| Crystal | Space group | Case | lab value | Functional | Bulk modulus [GPa] |
|---|---|---|---|---|---|
| HgGaTe2 | R-3m | - | - | PET-OMat-S (machine-learned potential) | 45 |
| rock-salt ZrN | Fm-3m | - | bulk modulus = 248 GPa | r2SCAN | 264 |
| K2SnF6 | P-3m1 | - | - | CHGNet 0.3.0 (machine-learned potential) | 20 |
| W7Co | Im-3m | - | - | EAM (force field) | 269 |
| face-centered cubic Ir | - | - | bulk modulus = 355 GPa (fcc, 300 K) | vdW-DF2 | 245 |
| Au2 Li1 Pb1 Sn2 | R3m, No. 160 | - | - | MACE-MPA-0 (machine-learned potential) | 48 |
| Cr1 Ga1 O3 | R3c, No. 161 | - | - | MACE-MPA-0 (machine-learned potential) | 205 |
| Ni4GeSi3 | R3 | - | - | MACE-MPA-0 (machine-learned potential) | 174 |
| Cu3 P4 Zn3 | P$\bar{4}$3m, No. 215 | - | - | PET-OMAD-S (machine-learned potential) | 97 |
| Hg3 S1 Se1 Te1 | P3m1, No. 156 | - | - | MACE-MPA-0 (machine-learned potential) | 39 |
| Co3 Fe1 | Pm$\bar{3}$m, No. 221 | lattice fixed to that of Pt$_3$Fe | - | PBEsol | 33 |
| Bi1 Ga4 P1 Sb2 | I$\bar{4}$, No. 82 | - | - | PET-OMat-S (machine-learned potential) | 46 |